Simulation summary

Crystal; Symmetry; System; Functional; Result; experiment
zinc-blende GaSb; F-43m; at 2 gigapascals; DFT (PBEsol); "lattice constant a 6.037 Å; density 5.780 g/cm³; mean distance to the nearest neighbour 2.614 Å; shortest distance from Ga to its first shell of neighbours 2.614 Å; longest distance from Ga to its first shell of neighbours 2.614 Å; change in volume -3.408 %"; "GaSb (F-43m) at ambient pressure: a = 6.09 Å (single crystal, 300 K); GaSb (sphalerite, F-43m) at ambient pressure: density = 5.65 g/cm³ (X-ray density)"
B2 RuSc; -; -; DFT (PBEsol); "lattice constant a 3.167 Å; density 7.635 g/cm³; mean distance to the nearest neighbour 2.743 Å; shortest distance from Sc to its first shell of neighbours 2.743 Å; longest distance from Sc to its first shell of neighbours 2.743 Å"; a = 3.203 Å (CsCl type), density = 7.4 g/cm³ (B2)
stishovite (SiO₂); -; -; r2SCAN meta-GGA; "lattice constant a 4.183 Å; lattice constant c 2.673 Å; density 4.266 g/cm³; mean distance to the nearest neighbour 1.762 Å; mean distance from Si to its 6 nearest neighbours 1.778 Å"; a = 4.18, c = 2.668 Å (rutile type, single crystal, single-crystal XRD), density = 4.28 g/cm³ (stishovite, ambient conditions)
AlB2-type YB₂; -; -; DFT (PBEsol); "lattice constant a 3.273 Å; lattice constant c 3.823 Å; density 5.173 g/cm³; mean distance to the nearest neighbour 2.156 Å"; a = 3.29, c = 3.835 Å (AlB2 type), density = 5.05 g/cm³ (AlB2 type, calculated from lattice parameters)
ringwoodite (Mg₂SiO₄); -; at 2.5 gigapascals; DFT (PBEsol); "lattice constant a 8.042 Å; density 3.594 g/cm³; mean distance to the nearest neighbour 1.778 Å; shortest distance from O to its first shell of neighbours 1.668 Å; longest distance from O to its first shell of neighbours 1.668 Å; change in volume -1.307 %"; "Mg2SiO4 (ringwoodite, Fd-3m) at ambient pressure: density = 3.563 g/cm³; Mg2SiO4 (γ (spinel), Fd-3m) at ambient pressure: a = 8.076 Å (300 K, X-ray diffraction)"
B1 RbCl; -; at 1 gigapascals; DFT (PBEsol); "lattice constant a 6.426 Å; density 3.026 g/cm³; mean distance to the nearest neighbour 3.213 Å; shortest distance from Rb to its first shell of neighbours 3.213 Å; longest distance from Rb to its first shell of neighbours 3.213 Å; change in volume -5.197 %"; "RbCl (Fm-3m) at ambient pressure: a = 6.55 Å; RbCl (NaCl type, Fm-3m) at ambient pressure: density = 2.76 g/cm³"
ZrHf₂C₂N; I4mm; -; DFT (PBEsol); "lattice constant a 3.245 Å; lattice constant c 13.78 Å; density 11.12 g/cm³; mean distance to the nearest neighbour 2.273 Å"; -
ZrHfC₂; R-3m; -; DFT (PBEsol); "lattice constant a 3.280 Å; lattice constant c 16.06 Å; density 9.778 g/cm³; mean distance to the nearest neighbour 2.314 Å"; -
AlNiRuTa; P4mm; -; DFT (PBEsol); "lattice constant a 2.980 Å; lattice constant c 6.195 Å; density 11.10 g/cm³; mean distance to the nearest neighbour 2.573 Å"; -
GaAlN2; R3m; at 3 GPa; DFT (PBEsol); "lattice constant a 3.123 Å; lattice constant c 15.29 Å; density 4.812 g/cm³; mean distance to the nearest neighbour 1.896 Å; shortest distance from Al to its first shell of neighbours 1.879 Å; longest distance from Al to its first shell of neighbours 1.898 Å"; -
2H-ZnS; -; (0001) biaxial strain, ε = +3%; DFT (PBEsol); "lattice constant a 3.892 Å; lattice constant c 6.090 Å; density 4.051 g/cm³; mean distance to the nearest neighbour 2.332 Å; shortest distance from Zn to its first shell of neighbours 2.332 Å; longest distance from Zn to its first shell of neighbours 2.357 Å"; "unstrained ZnS (wurtzite 2H, P63mc): density = 4.09 g/cm³ (X-ray density); unstrained ZnS (wurtzite, P63mc): a = 3.814, c = 6.258 Å (metastable phase, stable above 1020 C)"
K2PdBr4; P4/mmm; +3% uniaxial strain along [001]; r2SCAN meta-GGA; "lattice constant a 7.405 Å; lattice constant c 4.423 Å; density 3.452 g/cm³; mean distance to the nearest neighbour 2.736 Å; shortest distance from Br to its first shell of neighbours 2.458 Å; longest distance from Br to its first shell of neighbours 2.458 Å"; unstrained K2PdBr4 (P4/mmm): a = 7.409, c = 4.309 Å (X-ray diffraction), density = 3.559 g/cm³
zinc-blende BP; F-43m; (111) biaxial strain, ε = -3%; DFT (PBEsol); "lattice constant a 4.443 Å; density 3.167 g/cm³; mean distance to the nearest neighbour 1.915 Å; shortest distance from P to its first shell of neighbours 1.915 Å; longest distance from P to its first shell of neighbours 1.952 Å; strain normal to the (111) plane 0.697 %"; "unstrained BP (sphalerite, F-43m): density = 2.89 g/cm³ (300 K, pycnometry); unstrained BP (zinc blende, F-43m): a = 4.538 Å (single crystal, 100 K, single-crystal XRD)"
L12 SnPt₃; Pm-3m; -; DFT (PBEsol); "lattice constant a 4.006 Å; density 18.18 g/cm³; mean distance to the nearest neighbour 2.833 Å"; a = 3.993 Å (ordered Cu3Au type)
Ta₂Si; I4/mcm; at 4 gigapascals; DFT (PBEsol); "lattice constant a 6.104 Å; lattice constant c 5.009 Å; density 13.88 g/cm³; mean distance to the nearest neighbour 2.572 Å; shortest distance from Ta to its first shell of neighbours 2.606 Å; longest distance from Ta to its first shell of neighbours 3.232 Å"; Ta2Si (tetragonal, I4/mcm) at ambient pressure: a = 6.157 Å, density = 13.54 g/cm³ (X-ray density)
kotulskite (PdTe); -; (0001) biaxial strain, ε = +1.5%; DFT (PBEsol); "lattice constant a 4.222 Å; lattice constant c 5.535 Å; density 9.096 g/cm³; mean distance to the nearest neighbour 2.785 Å; shortest distance from Te to its first shell of neighbours 2.803 Å; longest distance from Te to its first shell of neighbours 2.803 Å"; "unstrained PdTe (NiAs type, P63/mmc): a = 4.152, c = 5.67 Å; unstrained PdTe (kotulskite, nickeline type, P63/mmc): density = 9.18 g/cm³"
sphalerite-type CdSe; -; at 4.5 gigapascals; DFT (PBEsol); "lattice constant a 5.945 Å; density 6.050 g/cm³; mean distance to the nearest neighbour 2.574 Å; shortest distance from Se to its first shell of neighbours 2.574 Å; longest distance from Se to its first shell of neighbours 2.574 Å; change in volume -6.976 %"; "CdSe (sphalerite, F-43m) at ambient pressure: a = 6.084 Å; CdSe (zincblende, F-43m) at ambient pressure: density = 5.74 g/cm³ (300 K)"
Mg₃NF₃; Pm-3m; (111) biaxial strain, ε = +1.2%; DFT (PBEsol); "lattice constant a 4.236 Å; density 3.144 g/cm³; mean distance to the nearest neighbour 2.118 Å; shortest distance from Mg to its first shell of neighbours 2.118 Å; longest distance from Mg to its first shell of neighbours 2.118 Å; strain normal to the (111) plane -0.570 %"; "unstrained Mg3NF3 (Pm-3m): a = 4.216 Å (diffraction); unstrained Mg3NF3 (cubic, Pm-3m): density = 3.18 g/cm³ (X-ray density, powder X-ray diffraction)"
B20 CoSi; P213; at 3 GPa; DFT (PBEsol); "lattice constant a 4.369 Å; density 6.932 g/cm³; mean distance to the nearest neighbour 2.290 Å; shortest distance from Co to its first shell of neighbours 2.290 Å; longest distance from Co to its first shell of neighbours 2.688 Å; change in volume -1.192 %"; "CoSi (B20, P213) at ambient pressure: a = 4.444 Å; CoSi (cubic, P213) at ambient pressure: density = 6.6 g/cm³"
CaC2-I; I4/mmm; +1.5% uniaxial strain along [110]; r2SCAN meta-GGA; "lattice constant a 3.897 Å; lattice constant c 6.400 Å; density 2.191 g/cm³; mean distance to the nearest neighbour 1.694 Å; shortest distance from Ca to its first shell of neighbours 2.573 Å; longest distance from Ca to its first shell of neighbours 2.849 Å"; "unstrained CaC2 (C11 tetragonal, I4/mmm): a = 3.87, c = 6.37 Å; unstrained CaC2 (I4/mmm): density = 2.2 g/cm³ (298 K)"
cubic K2SiF6; Fm-3m; -; DFT (PBEsol); "lattice constant a 8.071 Å; density 2.783 g/cm³; mean distance to the nearest neighbour 1.967 Å"; a = 8.17 Å (K2PtCl6 type), density = 2.719 g/cm³ (hieratite, from X-ray cell)
cubic BAs; -; (111) biaxial strain, ε = -0.8%; DFT (PBEsol); "lattice constant a 4.746 Å; density 5.326 g/cm³; mean distance to the nearest neighbour 2.052 Å; shortest distance from As to its first shell of neighbours 2.052 Å; longest distance from As to its first shell of neighbours 2.063 Å; strain normal to the (111) plane 0.194 %"; unstrained BAs (F-43m): a = 4.777 Å, density = 5.22 g/cm³
YPtSb; F-43m; -; DFT (PBEsol); "lattice constant a 6.529 Å; density 9.686 g/cm³; mean distance to the nearest neighbour 2.827 Å"; a = 6.532 Å (powder)
ZnMgO₂; R-3m; (0001) biaxial strain, ε = +3%; DFT (PBEsol); "lattice constant a 3.096 Å; lattice constant c 14.35 Å; density 5.089 g/cm³; mean distance to the nearest neighbour 2.144 Å; shortest distance from O to its first shell of neighbours 2.137 Å; longest distance from O to its first shell of neighbours 2.165 Å"; -
InCuAg₂; P-6m2; -; r2SCAN meta-GGA; "lattice constant a 2.971 Å; lattice constant c 9.156 Å; density 9.348 g/cm³; mean distance to the nearest neighbour 2.757 Å"; -
β-AlCo; -; (111) biaxial strain, ε = +0.75%; DFT (PBEsol); "lattice constant a 2.834 Å; density 6.270 g/cm³; mean distance to the nearest neighbour 2.437 Å; shortest distance from Co to its first shell of neighbours 2.437 Å; longest distance from Co to its first shell of neighbours 2.460 Å; strain normal to the (111) plane -0.328 %"; "unstrained AlCo (Pm-3m): a = 2.86 Å; unstrained AlCo (Pm-3m): density = 6.07 g/cm³ (pycnometric)"
ZnK₄P₂; R-3m; -; DFT (PBEsol); "lattice constant a 5.580 Å; lattice constant c 25.93 Å; density 2.021 g/cm³; mean distance to the nearest neighbour 2.811 Å"; a = 5.664 Å (single crystal, single-crystal X-ray diffraction)
Au; Fm-3m; -; DFT (PBEsol); "lattice constant a 4.082 Å; density 19.24 g/cm³; mean distance to the nearest neighbour 2.886 Å; shortest distance from Au to its first shell of neighbours 2.886 Å; longest distance from Au to its first shell of neighbours 2.886 Å"; a = 4.079 Å (cubic, 300 K), density = 19.3 g/cm³ (native gold)
InAgLi₂; F-43m; -; DFT (PBEsol); "lattice constant a 6.480 Å; density 5.775 g/cm³; mean distance to the nearest neighbour 2.806 Å"; a = 6.58 Å (X-ray powder diffraction)
Al₂PSb; P3m1; at 1 gigapascals; DFT (PBEsol); "lattice constant a 4.074 Å; lattice constant c 6.742 Å; density 3.542 g/cm³; mean distance to the nearest neighbour 2.440 Å; shortest distance from Al to its first shell of neighbours 2.369 Å; longest distance from Al to its first shell of neighbours 2.650 Å"; -
Ti₃ZrN₄; Pm-3m; -; DFT (PBEsol); "lattice constant a 4.314 Å; density 6.017 g/cm³; mean distance to the nearest neighbour 2.157 Å"; -
breithauptite (NiSb); P63/mmc; -; DFT (PBEsol); "lattice constant a 3.915 Å; lattice constant c 5.073 Å; density 8.900 g/cm³; mean distance to the nearest neighbour 2.564 Å"; a = 3.94, c = 5.14 Å (NiAs type), density = 8.639 g/cm³ (breithauptite, niccolite type, 298 K, X-ray diffraction)